Calculated properties

| Crystal | Case | Theory | Volume [Å³/atom] | measured |
|---|---|---|---|---|
| diamond cubic elemental tin | under biaxial strain of -2% in the (001) plane | PET-OMAD-S (machine-learned potential) | 34.2 | unstrained Sn (Fd-3m): volume = 34.19 Å³/atom (diffraction) |